First-principles data

* Hg$_{2}$CdTe$_{2}$Se (Cmc2$_{1}$, no. 36): DFT (r2SCAN) volume per atom 33.3 Å^3/atom
* TaPt2 (Cmcm): DFT (r2SCAN) volume per atom 16.1 Å^3/atom [experimental value: volume = 15.90 Å³/atom (diffraction)]
* Sr2Ca2As2O (I4/mmm): r2SCAN+rVV10 volume per atom 24.3 Å^3/atom
* rubidium iridium fluoride (RbIrF$_{6}$) (R$\bar{3}$m, no. 166): DFT (r2SCAN) volume per atom 16.3 Å^3/atom
* ZrMn2 (P63/mmc): DFT (r2SCAN) volume per atom 16.6 Å^3/atom
* intermetallic SrIn$_{2}$Bi$_{2}$ (P6$_{3}$/mmc, no. 194), spin-restricted: r2SCAN+rVV10 volume per atom 35.6 Å^3/atom
* nickel palladium sulfide (Ni$_{8}$PdS$_{8}$) (Fm$\bar{3}$m, no. 225): DFT (r2SCAN) volume per atom 15.2 Å^3/atom
* intermetallic TmGaAl (P$\bar{6}$2m, no. 189), spin-restricted: DFT (r2SCAN) volume per atom 19.7 Å^3/atom
* gallium bismuth arsenide (Ga$_{4}$Bi$_{3}$As) (P$\bar{4}$3m, no. 215): r2SCAN+rVV10 volume per atom 29.1 Å^3/atom
* silver nickel fluoride (Ag$_{3}$NiF$_{6}$) (P2$_{1}$/c, no. 14): r2SCANh volume per atom 13.3 Å^3/atom
* Sr$_{2}$Ca$_{2}$Sb$_{2}$O (I4/mmm, no. 139): DFT (r2SCAN) volume per atom 27.8 Å^3/atom
* ordered Cd$_{0.75}$Zn$_{0.25}$Te (I$\bar{4}$2m, no. 121): HSE06+D3 volume per atom 31.9 Å^3/atom
* manganese cobalt boride (Mn$_{3}$Co$_{20}$B$_{6}$) (Fm$\bar{3}$m, no. 225): DFT (r2SCAN) volume per atom 9.8 Å^3/atom
* chalcopyrite CuGaTe$_{2}$: DFT (r2SCAN) volume per atom 27.3 Å^3/atom
* intermetallic ReIrBe (Ima2, no. 46), spin-restricted: DFT (r2SCAN) volume per atom 12.0 Å^3/atom
* Mg6MnO8 (Fm-3m): DFT (r2SCAN) volume per atom 9.8 Å^3/atom
* vanadium telluride (V$_{5}$Te$_{4}$) (C2/m, no. 12), spin-restricted: DFT (r2SCAN) volume per atom 20.8 Å^3/atom
* TiP-type ZrP: DFT (r2SCAN) volume per atom 18.7 Å^3/atom [experimental value: ZrP (Fm-3m): volume = 18.30 Å³/atom (diffraction)]
* intermetallic Zr$_{3}$Cr$_{2}$Ga$_{6}$ (Pmmn, no. 59): DFT (r2SCAN) volume per atom 17.1 Å^3/atom
* Zr3Ti2Si3 (P63/mcm): DFT (r2SCAN) volume per atom 17.5 Å^3/atom
* NiAsO$_{3}$ (P1, no. 1): r2SCAN+U volume per atom 10.5 Å^3/atom
* intermetallic Ti$_{2}$Cu (I4/mmm, no. 139): DFT (r2SCAN) volume per atom 15.2 Å^3/atom
* ThCr2Si2-type YIr$_{2}$Si$_{2}$: DFT (r2SCAN) volume per atom 16.4 Å^3/atom [experimental value: YIr2Si2 (P4/nmm): volume = 16.12 Å³/atom (293 K, diffraction)]
* low-temperature orthorhombic La$_{2}$NiO$_{4}$: r2SCAN+U volume per atom 13.7 Å^3/atom [experimental value: volume = 13.46 Å³/atom (diffraction)]
* Fe (Fm$\bar{3}$m, no. 225): DFT (r2SCAN) volume per atom 12.6 Å^3/atom [experimental value: Fe (Im-3m): volume = 11.64 Å³/atom (10 K, diffraction)]
* C16 Zr2Ni (I4/mcm): DFT (r2SCAN) volume per atom 18.3 Å^3/atom [experimental value: volume = 18.32 Å³/atom (diffraction)]
* CaCo$_{4}$(TeO$_{3}$)$_{4}$Br$_{2}$ (C2/c, no. 15): r2SCAN+U+rVV10 volume per atom 16.3 Å^3/atom
* intermetallic ReNi (P4/mmm, no. 123): DFT (r2SCAN) volume per atom 12.6 Å^3/atom
* scandium cobalt carbide (Sc$_{3}$CoC$_{4}$) (Immm, no. 71): DFT (r2SCAN) volume per atom 11.1 Å^3/atom [experimental value: volume = 11.11 Å³/atom (293 K, diffraction)]
* intermetallic La$_{3}$RuIn (P6$_{3}$/mmc, no. 194): DFT (r2SCAN) volume per atom 30.1 Å^3/atom
* Ba3Ir2O9 (R-3c): DFT (r2SCAN) volume per atom 14.6 Å^3/atom
* aluminum sulfide (Al$_{2}$S$_{3}$) (R$\bar{3}$c, no. 167): DFT (r2SCAN) volume per atom 17.2 Å^3/atom